Computed values

huntite-type samarium iron borate by r2SCAN+U → cell volume per atom 10.1 Å³/atom [measured: volume = 10.03 Å³/atom (293 K, diffraction)]